How well do first-principles methods describe melilite-type Sr2ZnGe2OS6?

Density. Calculations give 3.57 g/cm³ with r2SCANh, 3.62 g/cm³ with r2SCAN+rVV10, 3.57 g/cm³ with r²SCAN and 3.538 g/cm³ with HSE06. Experiment gives 3.61 g/cm³ (tetragonal, experimental density).

Lattice constant c. Calculations give 6.22 Å with HSE06 and 6.204 Å with r²SCAN. Measurements give 6.172 Å (tetragonal), 6.198 Å (tetragonal), 6.184 Å (295 K, powder X-ray diffraction) and 6.181 Å (tetragonal).

Lattice constant a. Calculations give 9.449 Å with r²SCAN and 9.47 Å with HSE06. In the lab it is 9.432 Å (single crystal, 296 K, single-crystal X-ray diffraction) and 9.431 Å (tetragonal).

Volume. Calculations give 23 Å³/atom with r2SCANh, 22.69 Å³/atom with r2SCAN+rVV10, 23.24 Å³/atom with HSE06, 23.06 Å³/atom with r²SCAN, 22.44 Å³/atom with PBEsol, 22.65 Å³/atom with vdW-DF3-opt2 and 23.69 Å³/atom with SevenNet-0 (machine-learned potential). Measurements give 22.92 Å³/atom (293 K, diffraction).

Band gap. Calculations give 3.60 eV with r2SCANh, 3.59 eV with HSE06, 4.33 eV with GW (G₀W₀@r2SCAN), 2.87 eV with r²SCAN, 4.12 eV with DD-PBE0, 4.38 eV with DD-r2SCANH with spin-orbit coupling, 2.27 eV with LDA, 2.84 eV with r2SCAN+rVV10, 2.28 eV with PBEsol and 2.21 eV with vdW-DF3-opt2. Measurements give 3.3 eV (powder, 295 K, diffuse reflectance), 3.73 eV (tetragonal) and 3.0 eV (tetragonal).